Computed values

tetragonal Zn3P2S8 [P-4n2, No. 118]
functional: rVV10
calculated smallest direct band-gap energy Eg,dir: 2.21 eV
experimental value: band gap 3.12 eV (optical)

rock-salt BaSe [Fm-3m]
functional: BLYP
enthalpy of formation: -2.18 eV/atom
experimental value: formation enthalpy -89 kcal/mol (298.15 K)

CsCl-type cesium bromide [Pm-3m, No. 221]
functional: HSEsol
polycrystalline shear modulus G: 9.70 GPa
Young's modulus (isotropic average): 24.2 GPa
polycrystalline Poisson's ratio ν: 0.249
elastic modulus C11: 31.9 GPa
elastic modulus C12: 8.2 GPa
elastic modulus C13: 8.2 GPa
experimental value: shear modulus 8.84 GPa (CsCl structure, 293 K, Hill average of single-crystal constants, ultrasonic pulse), Young's modulus 23.4 GPa (polycrystal, 220 K, Hill average computed from single-crystal elastic constants), Poisson's ratio 0.26 (cubic, polycrystal, 293 K), C11 30.7 GPa, C12 8.4 GPa (single crystal, 293 K, ultrasonic)

alpha-cadmium sulfate
functional: r²SCAN
a-axis lattice constant: 6.579 Å
lattice constant b: 4.710 Å
experimental value: a = 6.558, b = 4.698, c = 4.719 Å (diffraction, on the paper's own axes)

ICl [P21/c]
functional: r²SCAN
a-axis lattice constant: 12.532 Å
lattice constant b: 4.433 Å
unit-cell edge length c: 11.811 Å
crystallographic angle β: 114.57 °

RuIn3 [P42/mnm]
functional: PBE0
a-axis lattice constant: 7.005 Å
unit-cell edge length c: 7.266 Å
experimental value: a = 6.995, c = 7.236 Å (powder X-ray diffraction)

tetragonal mercurous chloride [I4/mmm, No. 139]
functional: revPBE+D3
remark: the highest of several in any direction
longitudinal-optical (LO) phonon frequency at the Brillouin zone center: 267 cm⁻¹

orthorhombic GdScS3 [Pnma, No. 62]
functional: optB88-vdW
remark: in its own antiferromagnetic order
net magnetization: 0.00 μB per atom